Calculated properties

[GGA-PBE] NbAsBr, isolated sheet: calculated VBM–CBM gap = 0.0 eV
[DFT-LDA] GeSi₃C₃Sn [P3m1, #156]: mean density of states in a window of roughly ±0.4 eV centred on EF = 0.156 states/eV per atom
[GGA-PBE] silicon dioxide [C2/c, #15], uniaxial strain ∥ [001]: +1.5%: lattice constant a = 8.908 Å, length of lattice vector b = 5.048 Å, length of lattice vector c = 9.092 Å, ρ = 2.097 g/cm3, average distance from each atom to its closest neighbor = 1.621 Å, min. O–1NN distance = 1.617 Å [measured: unstrained SiO2 (hexagonal): density = 2650 kg/m³ (298 K)]
[GGA-PBE] Rb₂NiTe₂ (rubidium nickel telluride) [Immm, #71], uniaxial strain ∥ [010]: -1%: distance from Rb to its farthest first-shell neighbor = 4.640 Å, average transverse strain = 0.219 %
[GGA-PBE] PbZnSTe [Pmmn, #59]: average volume per atom = 26 A^3/atom
[GGA-PBEsol] CdZnSi₂O₆ [R3, #146]: CBM effective mass = 0.32 m0
[HSE06@PBE] molybdenum(IV) sulfide, isolated sheet (remark: doubtful: the step to a band edge, which was taken from another method's bands, may not hold here): ionization potential = 6.1 eV
[GGA-PBE] geikielite (magnesium metatitanate): lattice constant a = 5.096 Å, length of lattice vector c = 14.02 Å, ρ = 3.797 g/cm3, average distance from each atom to its closest neighbor = 1.913 Å, min. Ti–1NN distance = 1.875 Å, distance from Ti to its farthest first-shell neighbor = 1.875 Å [measured: a = 5.055, c = 13.894 Å (ilmenite-type rhombohedral, powder XRD), density = 3.91 g/cm³ (hexagonal)]